compound; symmetry; case; functional; result; experiment
BeMn2O4; P21/c; -; r2SCAN+U; magnetic moment 0.00 μB per atom; -
Zr2Ir2Si; C2/m; -; GGA-PBE; formation energy -0.89 eV per atom; -
Na4Mg(CN2)3; Im-3m; -; r²SCAN; formation energy -0.66 eV per atom; -
Li2NiN; P4/mmm; -; r²SCAN; "largest atomic moment 0.45 μB; magnetisation 0.00 T; size of the spin polarisation at Fermi level 0.0 %; lead of parallel spins over the best other order -18 meV per magnetic atom"; -
RbKO; P-62m; -; r²SCAN; "density 3.67 g/cm³; energy above competing phases 24 meV/atom; cohesive energy 2.57 eV/atom"; -
infinite-layer BaFeO2; -; -; r2SCAN+U; volume 15.8 Å³ per atom; -
Rb2AgVSe4; Fddd; -; GGA-PBE; volume 32.8 Å³ per atom; volume 30.71 Å³/atom (diffraction)
MgMn3Co3P4; P-6m2; -; GGA-PBE; "density 6.24 g/cm³; energy above competing phases 8 meV/atom; cohesive energy 4.47 eV/atom; states at Fermi level 0.59 per eV per atom"; -
LiV2Cl5; C2221; -; r2SCAN+U+rVV10; magnetic moment 0.00 μB per atom; -
FeF2; C2/m; -; r2SCAN+U; volume 12.7 Å³ per atom; FeF2 (P42/mnm): volume 12.17 Å³/atom (diffraction)
SnF4; I4/mmm; -; optB86b-vdW; "density 4.83 g/cm³; energy above competing phases -456 meV/atom"; density 4.78 g/cm³ (tetragonal, 298 K)
CsTaCl6; C2/c; gap: HSE06, wavelength: 589, thickness: 500; r2SCAN with independent particles and HSE06's gap, where absorption reaches 1 per μm; photon energy at which absorption reaches 1 per μm 4.10 eV; -